crystal	symmetry	case	method	remark	result	lab value
Zn2ZrTiO6	No. 12	-	PBE	doubtful: the cell and its end members may not have kept one structure	ZnZrO3–ZnTiO3 mixing energy (C2/m endmembers as reference) 18.65 meV atom⁻¹	-
beta-trisilicon tetranitride	No. 176	(0001) facet, 7.3 Å slab	HSE06@PBE	-	valence band maximum below the vacuum level 6.7 eV	-
In2S3	R-3c	-	r2SCAN+rVV10	-	bulk modulus B_0 86 GPa	In2S3 (I41/amd): bulk modulus 63 GPa (powder, high-pressure X-ray diffraction)
In3P2As	P3m1	Zn substituting for In (next to 3 As and 1 P), 1 in 12	PBE	-	unit cell dimension a 4.217 Å; mean distance between the dopant and its 4 nearest neighbours 2.463 Å	-
Y2HfO5	Cmcm	(001) surface, 5.4 Å film	PBE	-	electron affinity 1.5 eV	-
HfTa2NbN4	No. 187	point defect Zr_Hf, 1 out of 4	AM05	-	density of states within about 0.4 eV of the Fermi energy 0.234 states/eV per atom	-
Mg3Cd5S8	No. 6	-	LDA	-	E_form -1.0 eV per atom	-
GeBi3SbTe7	No. 156	neutral point defect O_i, 36-atom supercell, referenced to the pure elements	SevenNet-l3i5 (machine-learned potential)	doubtful: it includes the strain energy of another functional's geometry	E_f -0.6 eV	-
PbSiGe2	No. 31	point defect Bi_Pb, x_Bi = 12.5%	PBE	-	unit cell dimension a 4.207 Å; b-axis lattice constant 8.561 Å; c-axis lattice parameter 6.040 Å; mean distance between the dopant and its 4 nearest neighbours 2.805 Å; relative change in volume per atom 0.679 %	-
wurtzite indium monoantimonide	-	(11-20) facet, 7.0 Å slab	MACE-MPA-0+D3(BJ) (machine-learned potential)	-	E_surf 0.5 J m-2	-
SnGe3	No. 160	neutral point defect Ge_i, 28-atom supercell	PBEsol	-	displacement d_max of the most displaced host atom 0.125 Å	-
K5Cl3Br2	No. 166	-	AM05	doubtful: it includes the strain energy of another functional's geometry	E_form -2.0 eV per atom	-
Hg3ZnTe4	No. 115	point defect Cu_Hg (site 2 of 2), x_Cu = 8.33%	LDA	-	unit cell dimension a 4.404 Å; c-axis lattice parameter 12.66 Å; mean distance between the dopant and its 4 nearest neighbours 2.511 Å; relative change in volume per atom -2.541 %	-
stibnite Sb2S3	Pnma	-	r2SCAN+D3(BJ)	-	atomic volume 24 Å3/atom	volume 24.37 Å³/atom (diffraction)
α-germanium(II) selenide	-	2D sheet, layer count 2	r2SCAN	-	valence band maximum below the vacuum level 4.7 eV	GeSe (orthorhombic (GeS-type, Pnma)): ionisation energy 5.47 eV (photoemission)
TaWS3Se	P3m1	Sb substituting for Se, 1 in 4	rev-vdW-DF2	-	substitution energy E_sub 2.1 eV	-